First-principles data

| compound | space group | functional | shear modulus [GPa] | Young's modulus [GPa] | expt. |
|---|---|---|---|---|---|
| tetragonal Al₂GeTe | I4̄2d, #122 | r2SCAN+rVV10 | 33 | 82 | - |
| chalcopyrite As₂CdSi | I4̄2d, #122 | r²SCAN | 35 | 89 | - |
| rhombohedral lithium zirconium sulfide (Li₅Zr₃S₈) | R3̄m, #166 | r²SCAN | 36.7 | 91 | - |
| Zr2Nb | P4/nmm | r²SCAN | 26 | 73 | - |
| trigonal lithium silver fluoride (Li₂AgF₃) | P3̄m1, #164 | r2SCAN+rVV10 | 22 | 60 | - |
| ZrNbSe4 | P2/m | r2SCAN+rVV10 | 28 | 68 | - |
| Sc2Se2S | C2/m | r2SCAN+rVV10 | 40 | 98 | - |
| tetragonal barium zirconium sulfide (Ba₂ZrS₄) | I4/mmm, #139 | r²SCAN | 31 | 80 | - |
| AlGdO₃ perovskite | - | r²SCAN | 123 | 307 | shear modulus = 120 GPa (perovskite, isotropic aggregate value) |
| Fe21O23 | P1 | r2SCAN+U+rVV10 | 66 | 176 | - |
| LaMn2Ge2 | I4/mmm | r²SCAN | 56 | 137 | - |
| CPbTi₂ MAX phase | - | r²SCAN | 81 | 201 | - |
| tetragonal MnFe₂Ga₃ intermetallic | P4/mmm, #123 | r²SCAN | 67 | 170 | - |
| tetragonal CaGeN | P4/nmm, #129 | r²SCAN | 57 | 141 | - |
| triclinic strontium telluride (Sr₂Te₃) | P1̄, #2 | r2SCAN+rVV10 | 13 | 34 | - |
| rock-salt FNa | Fm3̄m, #225 | r²SCAN | 35 | 87 | shear modulus = 31.4 GPa (298 K, ultrasonic pulse superposition), Young's modulus = 76 GPa |
| tetragonal strontium nickel aluminum silicide (SrNiAl₄Si₂) | P4/mmm, #123 | r²SCAN | 62 | 152 | - |
| monoclinic Sb₅TeY₆ | C2/m, #12 | r²SCAN | 41 | 102 | - |
| Th2Si3 | Imm2 | r²SCAN | 46 | 118 | - |
| TlBiS2 | R-3m | r²SCAN | 24 | 61 | - |
| cubic palladium indium antimonide (PdInSb) | F4̄3m, #216 | r2SCAN+rVV10 | 23 | 64 | - |
| tetragonal Sc₄NiAg₃ intermetallic | P4/mmm, #123 | r²SCAN | 34 | 90 | - |
| tetragonal YIn₂Pb intermetallic | P4/mmm, #123 | r²SCAN | 22 | 58 | - |
| h-Fe₃O₄ | Cmcm, #63 | r2SCAN+U | 80 | 211 | Fe3O4 (magnetite, Fd-3m): Young's modulus = 230.8 GPa; Fe3O4 (magnetite, inverse spinel, Fd-3m): shear modulus = 60.3 GPa (single crystal, VRH average from single-crystal constants, GHz ultrasonic interferometry) |
| CoGa3 | P42/mnm | r²SCAN | 71 | 176 | - |
| orthorhombic ZrTi₂Al intermetallic | Amm2, #38 | r²SCAN | 53 | 136 | - |
| orthorhombic TmNiGa intermetallic | Pnma, #62 | r²SCAN | 32 | 86 | - |
| tetragonal FePd₁₅Sn₄ intermetallic | P4/mmm, #123 | r²SCAN | 57 | 153 | - |
| tetragonal Cu₂LiS₄Sb | I4̄, #82 | r2SCAN+rVV10 | 25 | 66 | - |
| wurtzite CSi | - | r2SCAN+rVV10 | 201 | 467 | CSi (phase not stated): shear modulus = 170 GPa (ceramic, sintered plate, average of nine points, ultrasonic pulse-echo), Young's modulus = 430 GPa |
| tetragonal scandium copper oxide (Sc₄Cu₂O) | I4/mmm, #139 | r²SCAN | 26 | 72 | - |
| orthorhombic lanthanum nickel germanide (La₃Ni₂Ge₂) | Immm, #71 | r²SCAN | 21 | 58 | - |